Simulation summary

- CdZnSe2 (#156): DFT (PBEsol) lowest optical phonon at the zone centre (negative if imaginary) 39.93 cm⁻¹
- Hg2SSe (#156): r2SCAN meta-GGA lowest optical phonon at the zone centre (negative if imaginary) 18.42 cm⁻¹
- Mo4N3 (I4/mmm): SevenNet-0 (machine-learned potential) lowest optical phonon at the zone centre (negative if imaginary) -142.5 cm⁻¹
- LiCuHBr (#156): optB88-vdW lowest optical phonon at the zone centre (negative if imaginary) -365.9 cm⁻¹
- SnPbHf2O6 (Amm2): DFT (PBE) lowest optical phonon at the zone centre (negative if imaginary) -100.2 cm⁻¹
- CsRbMg2Br6 (#187): PET-MAD-S 1.6+D3(BJ) (machine-learned potential) lowest optical phonon at the zone centre (negative if imaginary) 14.84 cm⁻¹
- HfTe2 (#227): DFT (PBE) lowest optical phonon at the zone centre (negative if imaginary) 49.95 cm⁻¹
- Cu7Co (#47): PET-OMat-S (machine-learned potential) lowest optical phonon at the zone centre (negative if imaginary) 59.19 cm⁻¹
- In5PAs2Sb2 (#160): PET-OMat-S (machine-learned potential) lowest optical phonon at the zone centre (negative if imaginary) 23.58 cm⁻¹
- Na3AuI4 (R-3m): DFT (PBE) lowest optical phonon at the zone centre (negative if imaginary) -33.41 cm⁻¹
- MgZnSe2 (R-3m), at 1 GPa: DFT-LDA (remark: doubtful) lowest optical phonon at the zone centre (negative if imaginary) 49.77 cm⁻¹
- LiMgSb (P4/nmm): r2SCAN meta-GGA lowest optical phonon at the zone centre (negative if imaginary) 75.42 cm⁻¹
- Zn2SSe (#156): DFT (PBEsol) lowest optical phonon at the zone centre (negative if imaginary) 40.87 cm⁻¹
- AlB2-type HfB2, under 8 GPa: PET-OMAD-S (machine-learned potential) lowest optical phonon at the zone centre (negative if imaginary) 438.7 cm⁻¹
- InBi (P63mc): DFT (PBEsol) lowest optical phonon at the zone centre (negative if imaginary) 17.63 cm⁻¹
- PbSi4Ge5 (#119): SevenNet-0 (machine-learned potential) lowest optical phonon at the zone centre (negative if imaginary) 27.20 cm⁻¹
- Be2Cd2SeTe3 (#160): PET-MAD-S 1.6 (machine-learned potential) lowest optical phonon at the zone centre (negative if imaginary) 30.67 cm⁻¹
- SrLa2HfO6 (#14): MACE-MPA-0 (machine-learned potential) lowest optical phonon at the zone centre (negative if imaginary) 23.36 cm⁻¹
- α-PbO2-type SnO2: r2SCAN meta-GGA lowest optical phonon at the zone centre (negative if imaginary) 145.0 cm⁻¹
- WMo3S6Se2 (Cm): PET-OMAD-S+D3(BJ) (machine-learned potential) lowest optical phonon at the zone centre (negative if imaginary) 33.52 cm⁻¹
- GaAlN2 (#156), -1% [11-20] uniaxial strain: DFT (PBEsol) lowest optical phonon at the zone centre (negative if imaginary) 178.7 cm⁻¹, mean electronic relative permittivity 5.114, long-wavelength refractive index (mean over directions) 2.261; vs observed: Al0.5Ga0.5N (alloy, P63mc): electronic permittivity = 4.4 (film, in the basal plane, infrared ellipsometry)
- NaBiZr2O6 (#146): DFT (PBEsol) lowest optical phonon at the zone centre (negative if imaginary) 113.8 cm⁻¹, mean electronic relative permittivity 5.271, long-wavelength refractive index (mean over directions) 2.296, birefringence (extraordinary less ordinary index) -0.104
- NbSiAs (#129): PET-OMAD-S (machine-learned potential) lowest optical phonon at the zone centre (negative if imaginary) 115.9 cm⁻¹
- Mg3Bi2 (#224): PET-OMAD-S (machine-learned potential) lowest optical phonon at the zone centre (negative if imaginary) -42.03 cm⁻¹